Simulation summary

With LDA (VWN), we obtain for trigonal AuCuSn₂ [P3̄m1] a D(E) averaged from about 0.2 eV below to about 0.2 eV above EF of 0.324 states/eV per atom and an average Fermi velocity of 11.26 10⁵ m/s.
Calculations on LuIn2Bi2As [P-6m2] (at 1 GPa) with GGA-PBEsol yield a D(E) averaged from about 0.2 eV below to about 0.2 eV above EF of 0.064 states/eV per atom.
Calculations on α-V₂O₅ (under 2 GPa) with PBE+D3(BJ) yield a static εr of 20.1. Experiment gives V2O5 (Pmmn) at ambient pressure a static permittivity of 14.
With GGA-PBE, we obtain for monoclinic Hf₂Ti₂VSi₃ [Pm] a volume per atom of 16.5 Å3/atom.
Calculations on InGaSb2 [Cc] with PET-MAD-S 1.6+D3(BJ) (machine-learned potential) yield a volume per atom of 31.4 Å3/atom.
Calculations on cubic Li₂RhGa [F4̄3m] with MACE-MPA-0 (machine-learned potential) (remark: without LO-TO splitting) yield a highest optical phonon frequency at Γ of 416 cm-1.
With TASK, we obtain for O3-NaCoO₂ [R3̄m] (+1% strain applied along the [11̄00] axis) (remark: doubtful: the result may have an error that comes from the set-up or the analysis) a hole eff. mass (directional harmonic avg.) of 4.464 m_e.
With GGA-PBEsol, we obtain for rhombohedral ordered Mg₃P₁.₅As₀.₅ [R3̄m] a volume per atom of 21.9 Å3/atom.
With r²SCAN, we obtain for diamond cubic Si [Fd3̄m] a K0 of 98 GPa. Experimentally, it has a bulk modulus of 98 GPa (isothermal).
With GGA-PBE, we obtain for monoclinic Hf₂ZrC₃ [C2/m] (remark: doubtful: it includes the strain energy of another functional's geometry) an energy per atom referenced to the P2/m atomic arrangement of -0.554 meV per atom.
Calculations on tetragonal Cd₃S₂Te [I4̄m2] with r2SCAN+D3(BJ) yield a formation energy of -0.71 eV per atom.
With PBEsol+D3(BJ), we obtain for orthorhombic ordered Cd₀.₅Hg₀.₅Cl₀.₇₅I₁.₂₅ [Pmm2] a computed band gap of 1.12 eV.
Calculations on monoclinic ordered Ge₂.₅Si₀.₅N₄ [Pm] (-1% (100) biaxial strain) with HSEsol yield a computed direct gap Eg,dir of 4.059 eV.
Calculations on monoclinic Pt₃Ni₅Si₈ [Cm] with GGA-PBE yield an a-axis length of 11.66 Å, a lattice parameter b of 6.904 Å, a lattice parameter c of 5.348 Å, a density of 8.510 g/cm³, a ⟨dNN⟩ of 2.332 Å and a conventional unit-cell parameter β of 90.30 °.
Calculations on monoclinic ScGa₂AlO₆ [Cm] (-1.5% (100) biaxial strain) with MACE-MPA-0 (machine-learned potential) yield a volume per atom of 10.6 Å3/atom.
With GGA-PBE, we obtain for rhombohedral PbAl₂ZrO₆ [R32] (lattice parameters set to PbAl₂TiO₆ values) a ⟨dNN⟩ of 1.979 Å and an average Zr-site bond length (3 nearest neighbors) of 2.060 Å.
With GGA-PBEsol, we obtain for monoclinic Ca₂Ti₂MnO₈ [C2/m] (-1% (001) biaxial strain) (remark: without LO-TO splitting) a highest optical phonon frequency at Γ of 683 cm-1.
With GGA-PBEsol, we obtain for monoclinic ordered W₀.₅Mo₀.₅PAs [Cm] (-1% (100) biaxial strain) a volume per atom of 15.4 Å3/atom.
With DFT-LDA, we obtain for β-SnSe (-3% strain applied along the [100] axis) a strain energy of 5.018 meV per atom and an axial stress under uniaxial loading (tensile positive) of -2.082 GPa.
Calculations on MgO [Fm-3m] with DFT-LDA yield a computed band gap of 4.44 eV. Experiment gives it a band gap of 7.7 eV (rock salt).
Calculations on hexagonal ordered InSe₀.₅S₀.₅ [P6̄m2] with DFT-LDA (remark: doubtful: the gap is so narrow that the bands may be inverted) yield a hole eff. mass (directional harmonic avg.) of 0.106 m_e.
With PET-OMat-S (machine-learned potential), we obtain for orthorhombic Hf₃WO₈ [C222] a lowest zone-center optical phonon frequency (negative if imaginary) of 106.8 cm-1.
With PW91, we obtain for rock salt YSe (under 1 GPa) a volume per atom of 23.7 Å3/atom. Experimentally, YSe (Fm-3m) at ambient pressure has a volume of 23.76 Å³/atom (diffraction).
Calculations on monoclinic Li₂Cu₂TeO₆ [C2/m] with GGA-PBEsol yield a density of 5.104 g/cm³, a ⟨dNN⟩ of 1.963 Å, an a-axis length of 5.698 Å, a lattice parameter b of 8.601 Å, a lattice parameter c of 5.372 Å and a conventional unit-cell parameter β of 115.7 °.